| crystal | space group | system | theory | result | lab value |
|---|---|---|---|---|---|
| tetragonal BiOI | P4/nmm, no. 129 | - | HSE06+D3 | theoretical least direct gap 2.60 eV; theoretical band gap with spin-orbit coupling 1.96 eV; density 8.39 g/cm³; energy above competing phases -55 meV/atom | smallest direct gap = 1.94 eV (298 K, optical absorption), band gap = 1.89 eV (matlockite (PbFCl type), single crystal, indirect), density = 7.922 g/cm³ (tetragonal, 298 K) |
| Pt8AuSn7S8 | P1, no. 1 | - | DFT (r2SCAN) | shear modulus 53 GPa; Young's modulus 140 GPa | - |
| Sc2VO5 | P1, no. 1 | - | r2SCAN+U | volume 11.0 Å³/atom | Sc2VO5 (I-4): volume = 11.08 Å³/atom (296 K, diffraction) |
| Ag2GeTe2Se | Cmc21, no. 36 | C interstitial | the study of a defect (r2SCAN+rVV10, against HSE06's band edges) | defect's formation energy in mid-gap, under the growth that favours it 2.97 eV; interstitial's formation energy in mid-gap, from its element 2.97 eV | - |